Calculated properties

1. Sr2AgScO4 (P21/c): r2SCAN meta-GGA net magnetic moment 0.0 μB/atom
2. Cd2 O7 V2 (Fd-3m, #227): HSE06 hybrid DFT calculated band gap 2.4 eV
3. Mg1 Mo1 O4 (P-1, #2): r2SCAN meta-GGA density 4.68 g/cm³, cohesive energy 5.60 eV/atom
4. (10-11)-oriented Mo3 S4 surface (R-3, #148): RPBE adsorption energy of CO by RPBE -1.10 eV
5. Ga1 La1 Pd2 Si1 (P4/nmm, #129): r2SCAN meta-GGA shear modulus 35 GPa, Young's modulus 95 GPa
6. B1 Ca1 N1 (Cmcm, #63): r2SCAN meta-GGA shear modulus 67 GPa, Young's modulus 167 GPa
7. Zr5As2Te4 (C2/m): r2SCAN+rVV10 (remark: the magnetic order is undecided) largest atomic moment 0.17 μB, magnetisation 0.02 T, size of the spin polarisation at Fermi level 8 %, lead of parallel spins over the best other order 2 meV per magnetic atom
8. NaCuHfSe3 (Pnma): HSE06 hybrid DFT calculated least direct gap 1.10 eV, calculated band gap with spin-orbit coupling 1.07 eV; vs experiment: NaCuHfSe3 (P21/m): band gap 1.3 eV (powder, diffuse reflectance)
9. N2 Sc1 Ti2 (Immm, #71): r2SCAN meta-GGA elongation of the equilibrium shape 1.16, flatness of the equilibrium shape 1.01, share of the equilibrium shape on its main form of face 62 %, mean surface energy of the equilibrium shape 1.72 J/m², formation energy of a 5 nm particle -1.506 eV per atom, sphericity of the equilibrium shape 0.83
10. C4 Nb1 Zr3 (R-3m, #166): DFT (PBEsol) density 7.03 g/cm³, energy above competing phases 7 meV/atom, states at Fermi level 0.28 per eV per atom
11. Ga1 O6 Tb3 (Cmc2_1, #36): r2SCAN meta-GGA formation energy -3.5 eV/atom
12. HfZr3Si2 (Fmm2): r2SCAN+rVV10 shear modulus 101 GPa, Young's modulus 243 GPa
13. CsBeP (P4/nmm): r2SCAN meta-GGA density 2.96 g/cm³, energy above competing phases 156 meV/atom, cohesive energy 3.07 eV/atom, states at Fermi level 0.31 per eV per atom
14. MnGeO3 ilmenite: r2SCAN+rVV10 net magnetic moment 0.0 μB/atom
15. Ir1 Mo7 Se16 (P1, #1): r2SCAN+rVV10 net magnetic moment 0.0 μB/atom
16. C3 Ca2 Na2 O9 (Amm2, #38): HSE06 hybrid DFT calculated least direct gap 6.66 eV; vs experiment: optical gap 6.05 eV (powder, UV cutoff edge in diffuse reflectance)
17. Cu2 Sc1 Zn9 (I4_1/amd, #141): r2SCAN meta-GGA volume 14 Å³/atom
18. As1 Cu1 Ga2 Te2 (I-4m2, #119): the study of doping limits (r2SCAN, against HSE06's band edges) n-type doping limit below the conduction-band bottom 0.24 eV, p-type doping limit above the valence-band top -0.30 eV, higher doping limit 0.24 eV
19. Sb1 Te2 Tl1 (R-3m, #166), neutral Te monovacancy: r2SCAN+rVV10 change of the net moment by a vacancy 0.00 μB
20. TiWNi6 (P4/mmm), (112) surface: r2SCAN meta-GGA adsorption energy of whole H2S in r2SCAN -1.09 eV
21. (101)-oriented Ca1 Rh2 Si1 surface (Pnma, #62): r2SCAN meta-GGA surface energy 1.2 J/m2
22. Pb2Ti3O8 (C2/m): HSE06+D3 volume 13 Å³/atom
23. (100)-oriented N8 Sc1 Zr6 surface (Fm-3m, #225): PET-MAD adsorption energy of whole H2O by a learned potential, which relaxed the structures -1.10 eV
24. MgCd3S4 (P-43m), Cu on Mg's site: the study of a defect (r2SCAN+rVV10, against HSE06's band edges) defect's formation energy in mid-gap, under the growth that favours it 0.67 eV
25. Ag1 Ga1 S5 Zn3 (P1, #1), Sb on the S site: the study of a defect (r2SCAN, against HSE06's band edges) defect's formation energy in mid-gap, under the growth that favours it 1.94 eV
26. (103)-oriented Hf1 O1 Zr2 surface (Pnna, #52): r2SCAN+rVV10 surface energy 2.2 J/m2
27. Pt1 Sc2 Si1 (Amm2, #38): r2SCAN meta-GGA net magnetic moment 0.0 μB/atom
28. (112)-oriented B1 Fe1 W1 surface (Pnma, #62): r2SCAN meta-GGA surface energy 3.2 J/m2
29. Pb4 Pd1 Rh1 (I422, #97): r2SCAN+rVV10 elongation of the equilibrium shape 1.09, flatness of the equilibrium shape 1, share of the equilibrium shape on its main form of face 30 %, mean surface energy of the equilibrium shape 0.78 J/m², formation energy of a 5 nm particle -0.030 eV per atom, sphericity of the equilibrium shape 0.98
30. AgMg2AlSe4 (I-42m): r2SCAN+rVV10 volume 25 Å³/atom
31. (010)-oriented Rh2 Th5 surface (C2/c, #15): r2SCAN meta-GGA surface energy 1.2 J/m2
32. (211)-oriented As1 Nb3 surface (Pm-3n, #223): r2SCAN meta-GGA surface energy 2.0 J/m2